First-principles data

* monoclinic Tl3MoF6 [C2/m], wavelength: 193: HSE06 with independent particles HSE06 absorption coefficient at 193 nm 73.39 per μm, HSE06 high-frequency dielectric constant in the independent-particle approximation 3.25
* orthorhombic tellurium(IV) oxide (TeO2) [Fdd2], wavelength: 193: HSE06 with independent particles HSE06 absorption coefficient at 193 nm 61.97 per μm, HSE06 high-frequency dielectric constant in the independent-particle approximation 3.98, Abbe number νd calculated with HSE06 bands 27.1 [measured: TeO2 (alpha, tetragonal paratellurite, P41212): electronic permittivity 5.38 (single crystal, along c, 300 K, FT-IR reflectance)]